Calculated properties

Crystal, Space group, Case, Method, Volume [Å3/atom], experimental value
orthorhombic MgLuAlO₄, Imma, -, r²SCAN, 11.5, -
Al5Y, P4/mmm, -, r²SCAN+SOC, 18.9, -
Y4ScAlN6, C2/m, -, PET-OMat-S+D3(BJ) (machine-learned potential), 13.0, -
rhombohedral Na₂SrSnCl₆, R3, -, r²SCAN+rVV10, 27.5, -
tetragonal CsKRb₂Li₄Te₄, I4mm, -, MACE-MPA-0 (machine-learned potential), 33.2, -
orthorhombic Ti₃Nb₂Zn, Cmmm, -, PBEsol, 16.2, -
rhombohedral In₄Se₃S, R3m, -, r²SCAN+D3(BJ), 28.7, -
zinc blende beryllium monoxide, -, "biaxial ε_∥ = -1.5%, (001) plane", WC, 6.9, unstrained BeO (P63mc): volume = 6.90 Å³/atom (diffraction)